Experiment gives CuZn (Pm-3m) a formation enthalpy of -23.9 kJ/mol. Calculations on β-brass (CuZn) [Pm$\bar{3}$m] with PBEsol yield a formation energy of -0.1 eV/atom.

Calculations on plutonium disilicide [Cmmm] with optB86b-vdW (remark: doubtful: it includes the strain energy of another functional's geometry) yield a formation energy of -0.6 eV/atom.

With PET-MAD-S 1.6 (machine-learned potential), we obtain for La$_{4}$Zn$_{2}$Mg [R$\bar{3}$m] a formation energy of -0.2 eV/atom.

With SevenNet-0+D3(BJ) (machine-learned potential), we obtain for In$_{2}$BiSb [P$\bar{4}$m2] a formation energy of 0.0 eV/atom.

With optB86b-vdW, we obtain for Sb2AsTe [R-3m] (remark: doubtful: it includes the strain energy of another functional's geometry) a formation energy of 0.0 eV/atom.

Calculations on Sc$_{3}$GaSb$_{4}$Se$_{4}$Te$_{8}$ [Pm] with PET-OMAD-S+D3(BJ) (machine-learned potential) yield a formation energy of -0.6 eV/atom.

Measurements on As4S4 (α, monoclinic, P21/c) find a formation enthalpy of -146 kJ/mol, or -0.189 eV/atom (298.15 K). Calculations on arsenic monosulfide [F$\bar{4}$3m] with r2SCAN (remark: doubtful: it includes the strain energy of another functional's geometry) yield a formation energy of 0.6 eV/atom.

Calculations on CaPdAgSi2 [I-4m2] with PBEsol yield a formation energy of -0.6 eV/atom.